formula & symmetry & case & method & remark & result & measured \\
\hline
arsenopyrite-type FeAsSe & - & - & HSE06 hybrid DFT & - & harmonic mean of the directional hole effective masses 0.820 m_e & - \\
triclinic K$_{2}$H$_{2}$SeS & No. 1 & - & GGA-PBEsol & - & ΔE$_{mix}$ vs. Cc KHSe and Cc KHS 0.738 meV/atom & - \\
(010) monoclinic Sc$_{2}$Te$_{3}$ surface & No. 11 & thickness t = 6.1 Å & HSE12s & - & calculated lowest direct band-gap energy E$_{dir}$ 1.409 eV & - \\
monoclinic Sc$_{8}$Te$_{11}$Se & No. 5 & - & GGA-PBEsol & - & ΔE$_{mix}$ vs. Fddd Sc$_{2}$Te$_{3}$ and Fddd Sc$_{2}$Se$_{3}$ 4.999 meV/atom & - \\
rhombohedral InGa$_{3}$Se$_{3}$S & No. 160 & - & mBEEF & - & calculated max. energy gap near E$_{F}$ 1.379 eV; calculated HOMO-LUMO gap 1.379 eV & - \\
monoclinic Cs$_{2}$Cu$_{2}$Cd$_{2}$SeS$_{3}$ & No. 8 & - & r2SCAN+rVV10 & - & formation enthalpy -0.90 eV atom⁻¹ & - \\
SnSe & P21/m & sheet, 2 layers & rVV10 & doubtful: the cells may differ in a second way, such as a distortion that only some of them made, so their differences needn't come from the stated change & valence band maximum below the vacuum level 4.56 eV & SnSe (orthorhombic (GeS-type, Pnma)): ionisation energy 4.92 eV ((100) face, XPS secondary cut-off) \\
WMoCrC3 & P-6 & Ti substituting for Cr, 1 in 6 & MS-B86bl & - & density of states N(E) averaged over approximately E$_{F}$ ± 0.4 eV 0.335 states/eV per atom & - \\
monoclinic Ga$_{2}$Al$_{4}$N$_{3}$P$_{3}$ & No. 8 & Si substituting for Ga (Si$_{\mathrm{Ga}}$) (4-fold site), 1/4 substitution & HSE06 hybrid DFT & - & calculated max. energy gap near E$_{F}$ 0.857 eV; calculated HOMO-LUMO gap 0.000 eV & - \\
rhombohedral Hf$_{6}$TiC$_{7}$ & No. 166 & - & GGA-PBEsol & doubtful: it relaxed to a cell whose proportions differ from the given one's by over 8% & density of states N(E) averaged over approximately E$_{F}$ ± 0.4 eV 0.153 states/eV per atom & - \\
rhombohedral Mg$_{3}$Sc$_{6}$O & No. 166 & neutral Sc vacancy (V$_{\mathrm{Sc}}$) (site 2 of 2), periodic cell with 40 atoms & r2SCAN meta-GGA & - & density of states N(E) averaged over approximately E$_{F}$ ± 0.4 eV 1.157 states/eV per atom & - \\
TaCrGe & - & thin film exposing the (10$\bar{1}$0) face, slab thickness of about 12 Å, indexed in the ordered cell, Ta atoms nearest the surface replaced with Nb & GGA-PBEsol & - & work function 4.38 eV & - \\
trigonal Tl$_{7}$InTe$_{4}$ & No. 156 & - & PET-OMAD-S (machine-learned potential) & - & B$_{0}$ 22 GPa & - \\
rhombohedral Ti$_{2}$CAs & No. 166 & Mn substituting for Ti (Mn$_{\mathrm{Ti}}$), 1/14 substitution & HSE06 hybrid DFT & - & density of states N(E) averaged over approximately E$_{F}$ ± 0.4 eV 0.416 states/eV per atom & - \\
orthorhombic CuSiO$_{3}$ & No. 51 & Sc substituting for Cu (Sc$_{\mathrm{Cu}}$), doped with 12.5% scandium & r2SCAN+D3(BJ) & not the ground state & total spin magnetic moment of the cell 6 Bohr magnetons; max. atomic spin moment m$_{s}$ 0.706 Bohr magnetons & - \\
orthorhombic ScFeCo$_{2}$Sb$_{2}$ & No. 31 & Pt substituting for Fe (Pt$_{\mathrm{Fe}}$), 1/4 substitution & r2SCAN meta-GGA & - & energy of substitution -0.06 eV & - \\
Ge2TiSiO8 & Pmmm & - & rigid-ion Morse (force field) & - & Hill shear modulus 147.7 GPa; E$_{VRH}$ 375.6 GPa; Γ-point frequency of the computational cell's topmost phonon branch 971.0 1/cm; ΔE$_{mix}$ vs. Pmmm GeSiO$_{4}$ and Pmmm GeTiO$_{4}$ 9.914 meV/atom; isotropic Poisson ratio (VRH) 0.272; speed of sound (longitudinal, polycrystalline) 9.571 km/s & - \\
LaRhPdSi2 & I-4m2 & - & r2SCAN meta-GGA & - & formation enthalpy -0.99 eV atom⁻¹ & - \\
K2YScTe8 & P422 & - & PET-OMat-S (machine-learned potential) & - & Hill shear modulus 15.35 GPa; E$_{VRH}$ 38.66 GPa; Γ-point frequency of the computational cell's topmost phonon branch 188.7 1/cm; ΔE$_{mix}$ vs. P4/nbm KScTe$_{4}$ and P4/nbm KYTe$_{4}$ -0.415 meV/atom; isotropic Poisson ratio (VRH) 0.260; speed of sound (longitudinal, polycrystalline) 3.071 km/s & - \\
MoAl & P4/nmm & (100) surface, 8.0 Å film & HSE06 hybrid DFT & doubtful: it includes the strain energy of another functional's geometry & specific surface energy 2.82 J m⁻² & - \\
Na2CdSnBr6 & R3 & In substituting for Sn, 1 in 4 & vdW-DF-cx & - & calculated max. energy gap near E$_{F}$ 1.035 eV; calculated HOMO-LUMO gap 0.163 eV & - \\
trigonal Sr$_{3}$Pt & No. 149 & - & HSE06 hybrid DFT & - & density of states N(E) averaged over approximately E$_{F}$ ± 0.4 eV 0.514 states/eV per atom & - \\
rhombohedral CsCdN$_{3}$O$_{6}$ & No. 146 & - & HSE06 hybrid DFT & - & unit-cell parameter a 7.821 Å; c 9.501 Å & a = 7.72 Å (powder X-ray diffraction) \\
orthorhombic Ga$_{5}$AlP$_{5}$Sb & No. 25 & neutral Ga on the P site (Ga$_{\mathrm{P}}$) (site 2 of 5), 24-atom supercell, elemental reference states & GGA-PBEsol & - & formation energy 2.32 eV & - \\
cubic Mo$_{3}$Zn & No. 223 & neutral interstitial H (H$_{\mathrm{i}}$), periodic cell with 32 atoms & r2SCAN meta-GGA & - & density of states N(E) averaged over approximately E$_{F}$ ± 0.4 eV 0.603 states/eV per atom & - \\
211 MAX phase Ta$_{2}$AlC & - & - & GGA-PBEsol & - & unit-cell parameter a 3.067 Å; c 13.86 Å & a = 3.07, c = 13.8 Å (MAX phase) \\
orthorhombic WSSe & No. 51 & 2D sheet, 2-layer-thick film & TASK & - & valence band maximum below the vacuum level 5.17 eV & - \\
Cs2Ga2AsPO & Cm & - & r2SCAN+D3(BJ) & doubtful: it includes the strain energy of another functional's geometry & formation enthalpy -1.00 eV atom⁻¹ & - \\
cubic Li$_{2}$PdSb & No. 216 & neutral Sb vacancy (V$_{\mathrm{Sb}}$), 32-atom supercell, elemental reference states & mBEEF & doubtful: it includes the strain energy of another functional's geometry & formation energy 2.48 eV & - \\
rhombohedral AgNi$_{2}$AsO$_{6}$ & No. 146 & - & PBEsol+DMFT & - & maximum long-time d-shell magnetic moment in the paramagnetic phase 1.838 Bohr magnetons; largest instantaneous d-electron local moment 1.895 Bohr magnetons & - \\
rhombohedral Hf$_{2}$ZnAl$_{3}$ & No. 166 & - & DFT-LDA & - & mean atomic volume 16.2 Å³ per atom & - \\
tetragonal Ru$_{2}$Rh$_{3}$CoAl$_{6}$ & No. 139 & neutral Ru on the Rh site (Ru$_{\mathrm{Rh}}$) (site 2 of 2), periodic cell with 24 atoms & LAK & - & density of states N(E) averaged over approximately E$_{F}$ ± 0.4 eV 0.274 states/eV per atom & - \\